First-principles data

We ran HSE06+D3(BJ) on S substituting for Cl in Cs2ClBr [P4/mmm] (1 in 8) and found that its calculated largest energy gap near the Fermi level is 3.312 eV, its calculated energy of the lowest unoccupied state relative to the highest occupied state is 1.897 eV, its M_tot per cell is 1 Bohr magnetons and its largest single-site spin moment (m_max) is 0.505 Bohr magnetons.
When substitutional C on the N site (site 5 of 6) in Al1 Ga2 N3 [P3m1, no. 156] (5.56% C) is calculated with PBE+D3(BJ) (remark: doubtful), the calculated largest energy gap near the Fermi level is 1.974 eV. As measured, Al1 Ga2 N3 (alloy, P63mc) has a band gap of 4.09 eV (film, photoluminescence peak).
We ran PBEsol on Mg3Zn2O5 [R-3m] and found that its calculated largest energy gap near the Fermi level is 2.384 eV and its calculated energy of the lowest unoccupied state relative to the highest occupied state is 2.384 eV.
When Ge1 N4 Si2 [P1, no. 1] is calculated with PBE, the calculated largest energy gap near the Fermi level is 3.823 eV and the calculated energy of the lowest unoccupied state relative to the highest occupied state is 3.823 eV.